tetragonal Th2SbPTe2 (P-4m2, #115), using the Th2AsPTe2 cell parameters
functional: LAK
density of states within about 0.2 eV of the Fermi level: 0.276 states/eV per atom

monoclinic CdCu2O3 (Cm, #8)
functional: PBE
mean distance from the Cu site to its 4 nearest neighbours: 1.989 Å

LiTaO3 (P4/mbm)
functional: r2SCAN
volume: 11.3 Å³/atom
lab value: LiTaO3 (R3c): volume 10.57 Å³/atom (293 K, diffraction)

monoclinic ordered TiSi0.625Ge0.375 (Pm, #6)
functional: PBEsol
energy of formation: -0.59 eV/atom

orthorhombic HfSiO4 (Cmmm, #65)
functional: GW (G0W0 from LDA)
theoretical band gap: 4.04 eV
lab value: HfSiO4 (amorphous): band gap 6.0 eV

RhPtCu6 (P-6m2), -1% biaxial strain in the (10-10) plane
functional: PBEsol
density of states within about 0.2 eV of the Fermi level: 0.569 states/eV per atom

orthorhombic AlH3 (Pnnm, #58), +1% [100] uniaxial strain
functional: PBEsol
volume: 9.6 Å³/atom
lab value: unstrained AlH3 (Pnnm): volume 9.52 Å³/atom (293 K, diffraction)

trigonal GeBi2Sb2Te7 (P3m1, #156), ε_biax = +1.5% in the (0001) plane
functional: rev-vdW-DF2
strain normal to the (0001) plane: -1.617 %

B1 MgO
functional: r2SCAN
volume: 9.2 Å³/atom
lab value: volume 9.35 Å³/atom (300 K, diffraction)

LiRuPb2 (Fm-3m)
functional: SevenNet-l3i5 (machine-learned potential)
shear modulus (Hill average): 7.61 GPa
Young's modulus (Hill average): 22.20 GPa
elastic constant C11: 97.62 GPa
elastic constant C12: 84.25 GPa
elastic constant C44: 8.30 GPa
Poisson's ratio (Hill average): 0.458

lime (CaO), 9 GPa
functional: r2SCAN
volume: 13.0 Å³/atom
lab value: CaO (Fm-3m) at ambient pressure: volume 13.92 Å³/atom (300 K, diffraction)

trigonal VTaNbC3 (P3m1, #156)
functional: SevenNet-l3i5 (machine-learned potential)
energy of formation: -0.52 eV/atom

orthorhombic InI (Cmcm, #63)
functional: PBE
lowest optical phonon at the zone centre (negative if imaginary): 21.34 cm⁻¹

KGaSe2 (I-42d)
functional: HSEsol
theoretical smallest direct gap: 2.648 eV

Ga2AlInN2As2 (P3m1)
functional: PBE
energy of formation: 0.00 eV/atom

Cu4ICl3 (P-43m), -1% biaxial strain in the (111) plane
functional: PBE0
remark: doubtful: the pseudopotential, basis or grid may have caused an error
theoretical band gap: 2.26 eV

Ag (Fm-3m)
functional: PBE
volume: 17.8 Å³/atom
lab value: volume 16.87 Å³/atom (diffraction)

rhombohedral ordered NaCl0.5Br0.5 (R-3m, #166), (10-10) biaxial strain, ε_∥ = +2%, ε_⊥ = 0
functional: PBE0@PBE
theoretical band gap: 5.93 eV

trigonal ordered Si0.5Ge0.5 (P3m1, #156), ε_biax = +2% in the (10-10) plane
functional: PBE
theoretical smallest direct gap: 0.416 eV

trigonal Mo2Ru2CN3 (P3m1, #156), 4 GPa
functional: LDA
density of states within about 0.2 eV of the Fermi level: 0.828 states/eV per atom

Sr2WMoO6 (Fm-3m)
functional: LDA+U
remark: doubtful
spin polarisation near the Fermi level: -99.87 %

monoclinic ordered Ge0.75Si0.25O2 (P2, #3), ε_biax = -0.75% in the (100) plane
functional: PBEsol
lattice constant a: 4.292 Å
lattice constant b: 5.234 Å
lattice constant c: 4.682 Å
density: 5.905 g/cm³
mean distance to the nearest neighbour: 1.820 Å
shortest distance from Si to its first shell of neighbours: 1.775 Å

Sr2HfPbO6 (Fm-3m)
functional: LAK
theoretical band gap: 3.00 eV

cubic Ba2SbTaO6 (Fm-3m, #225)
functional: TPSS
volume: 15.5 Å³/atom